Computed values

We ran PET-OMAD-S+D3(BJ) (machine-learned potential) on BaMgZrSe4 (P4/nbm) and found that its frequency of the lowest Γ-point optical mode (negative values denote imaginary frequencies) is 27.96 cm^-1. When Mn2Fe2HfZrSi4 (C222) (+3.6% shear strain between [010] and [001]) is calculated with PBEsol (remark: without LO-TO splitting), the ω_max(Γ) is 514 cm^-1. When Br3 Cl1 Pb1 Sr1 (Pmm2, No. 25) is calculated with r2SCAN, the formation enthalpy is -1.9 eV per atom. When Au3Cu (P4/mmm) is calculated with PBEsol (remark: without LO-TO splitting), the ω_max(Γ) is 201 cm^-1. We ran HSE06 on SrLa2Se2F4 (I4/mmm) (on the lattice of SrLa2S2F4) and found that its frequency of the lowest Γ-point optical mode (negative values denote imaginary frequencies) is 70.67 cm^-1. When F1 O1 Ru1 (P3m1, No. 156) is calculated with r2SCAN-L, the maximum local spin moment is 0.710 μB. When Cu2 In1 Sr2 (Immm, No. 71) is calculated with PET-OMAD-S (machine-learned potential), the volume is 25 Å3/atom. When Al1 As2 Sb1 (Cm, No. 8) is calculated with PBEsol, the average nearest-neighbor distance at the 5-coordinate Al site is 2.586 Å. We ran WC on Lu1 Pd2 Si2 (I4/mmm, No. 139) and found that its computed bandgap is 0.0 eV. As measured, it has a band gap of 0 eV (a metal, no gap). When H-phase Ti2AlN ((0001)-plane biaxial strain: +0.5%) is calculated with r2SCAN+D3(BJ), the mean density of states in a window of roughly ±0.2 eV centred on EF is 0.446 states/eV per atom, the E_strained − E_unstrained is 0.702 meV per atom and the mean in-plane stress σ∥ (positive = tensile) is 1.784 GPa. We ran r2SCAN on B2 Mo2 W1 (P4/mbm, No. 127) and found that its formation enthalpy is -0.4 eV per atom. When Ga2 Ta1 Ti4 V1 (I4/mmm, No. 139) ((001)-plane biaxial strain: -2%) is calculated with SevenNet-l3i5 (machine-learned potential) (remark: doubtful: it relaxed to a cell whose proportions differ from the given one's by over 8%), the volume is 16 Å3/atom.